First-principles data

Compound  Symmetry  Case  experiment  Functional  Remark  Result
ordered Mg0.5Cd0.25Zn0.25S  P3m1  on the lattice of Mg2CdZnSe4  -  PBE0@PBE  -  calculated smallest direct gap 3.306 eV
MnZn3Fe8O16  P-4m2  -  -  PBE+U  -  net magnetic moment 1.25 μB/atom
antiperovskite Sc3SnC  -  -  -  PET-OMat-S (machine-learned potential)  -  volume 18.7 Å³/atom
Sr2SnTiO6  Fm-3m  -1.2% uniaxial strain along [110]  -  PET-OMAD-S+D3(BJ) (machine-learned potential)  -  volume 12.3 Å³/atom
SnSi7  Cm  -  -  DFT-PBEsol  -  mean distance from the Sn site to its 4 nearest neighbours 2.524 Å
cubic perovskite sodium metatantalate  -  -  volume 12.15 Å³/atom (diffraction)  CHGNet 0.3.0 (machine-learned potential)  -  volume 12.6 Å³/atom
TiNbN2  P4/mmm  +2.4% biaxial strain in the (110) plane, other dimensions held  -  DFT-PBEsol  doubtful  mean Fermi velocity 7.198 10⁵ m/s
fcc elemental rhodium  -  -  C44 184 GPa (fcc, 300 K)  DFT-PBE  -  elastic constant C44 187.0 GPa
TiMoNi2Si2  Pmc21  -  -  DFT-r2SCAN  -  density of states within about 0.4 eV of the Fermi level 0.582 states/eV per atom
BiSbSe2Te  R3m  -  BiSbSe2Te (alloy, R-3m): bulk modulus 46.5 GPa (high-pressure X-ray diffraction)  PBE+D3(BJ)  -  bulk modulus 40 GPa
NiIn4  Ccce  -  -  DFT-PBEsol  -  calculated band gap 0.00 eV
ordered NdAl0.5Ga0.5O3  R-3  +3% biaxial strain in the (0001) plane, other dimensions held  -  DFT-PBEsol  -  mean distance to the nearest neighbour 2.032 Å; shortest distance from O to its first shell of neighbours 1.937 Å; longest distance from O to its first shell of neighbours 2.013 Å
ordered TiSe1.5S0.5  -  nanosheet, +4.5% biaxial strain in its plane  -  DFT-HSE06  -  calculated smallest direct gap 1.754 eV
ordered In0.8Ga0.2P0.6As0.4  R3m  -2.4% biaxial strain in the (0001) plane  -  DFT-PBEsol  -  strain normal to the (0001) plane 1.474 %
ordered Sn0.125Ge0.875  R3  +3.6% biaxial strain in the (0001) plane  -  GFN1-xTB (tight binding)  -  density of states within about 0.2 eV of the Fermi level 0.392 states/eV per atom; energy relative to the unstrained cell 17.70 meV/atom; mean in-plane stress, positive in tension 3.341 GPa
ordered HgS0.8Te0.2  I-4m2  +1% biaxial strain in the (100) plane  -  Stillinger-Weber (force field)  -  energy relative to the unstrained cell 1.390 meV/atom; mean in-plane stress, positive in tension 0.830 GPa
Pb2YTaF12  C222  -  -  DFT-PBEsol  -  density 6.585 g/cm³; mean distance to the nearest neighbour 2.108 Å; lattice constant a 7.588 Å; lattice constant b 11.20 Å; lattice constant c 5.413 Å; mean distance from the Pb site to its 10 nearest neighbours 2.696 Å
MgTe3  P-421m  -1% biaxial strain in the (001) plane  -  DFT-PBEsol  -  volume 32.4 Å³/atom
GeSi3O8  Cmmm  +3% biaxial strain in the (001) plane  -  DFT-PBE  -  mean electron effective mass 0.39 m_e
full-Heusler NbFe2Al  -  -0.75% biaxial strain in the (001) plane  -  PET-OMat-S (machine-learned potential)  -  volume 12.8 Å³/atom
MoSTe  -  nanosheet, +1.5% biaxial strain in its plane  -  PET-MAD-S 1.6 (machine-learned potential)  -  lowest optical phonon at the zone centre (negative if imaginary) 154.8 cm⁻¹
FePtPdNi  Pmmm  -  -  BLYP  -  net magnetic moment 1.14 μB/atom
RuNiAl2  P4/mmm  -  -  DFT-PBE  -  density of states within about 0.2 eV of the Fermi level 0.350 states/eV per atom; mean Fermi velocity 5.316 10⁵ m/s
MnPdAsCl  P3m1  at 4 GPa  -  DFT-PBEsol  -  lattice constant a 3.320 Å; lattice constant c 6.749 Å; density 7.006 g/cm³; mean distance to the nearest neighbour 2.427 Å; mean distance from the Pd site to its 7 nearest neighbours 2.738 Å